ordered Cd0.25Hg0.25Zn0.5S (Cm), +0.75% [010] uniaxial strain by GW (G₀W₀@HSE06) → calculated band gap 2.4 eV
HgTl2SiSe4 (I-42m), shear strain of +3.6% between the [110] and [001] directions by DFT-HSE06 → calculated band gap 1.5 eV
VZr2C3 (I4/mmm) by DFT-r2SCAN → calculated band gap 0.0 eV
Ga2S3 (Imm2), (001)-plane biaxial strain: -0.5% by DFT-r2SCAN → calculated band gap 2.0 eV; vs observed: unstrained Ga2S3 (Cc): band gap = 3.2 eV
ZnCsAs (P4/nmm) by WC → calculated band gap 0.0 eV
Rh2W (Cmcm) by WC → calculated band gap 0.0 eV
ordered Si0.4375Ge0.5625 (P3m1) by WC (remark: doubtful: the gap is so narrow that the bands may be crossed or inverted) → calculated band gap 0.1 eV
Bi2SSe2 (R-3m) by r2SCAN+D3(BJ) → calculated band gap 0.6 eV
RuP4 (C2221) by DD-RSH-CAM → calculated band gap 1.4 eV; vs observed: RuP4 (r, CdP4 type, P21/c): band gap = 0.38 eV (powder, 300 to 500 K, thermal gap, twice the resistivity activation energy, resistivity vs temperature)
HfVCN (I41md) by DFT (LDA) → calculated band gap 0.0 eV
Ti2Mg2SrO7 (Imm2), -3% [100] uniaxial strain by RS-DDH → calculated band gap 4.4 eV
corundum V2O3 (R-3c) by DFT-HSE06 (remark: doubtful: it relaxed to a cell whose proportions differ from the given one's by over 8%) → calculated band gap 1.1 eV; vs observed: V2O3 (monoclinic, antiferromagnetic insulator, C2/c): band gap = 0.75 eV (single crystal, optical conductivity)
Y6AlGaSe4 (C2/m) by LAK → calculated band gap 0.0 eV
La2SrSe4 (Fd-3m) by MN15 → calculated band gap 4.3 eV
InY2 (P63/mmc) by DFT-HSE06 → calculated band gap 0.0 eV
Pb2Zn2S3Te (P3m1) by DFT-HSE06 → calculated band gap 1.2 eV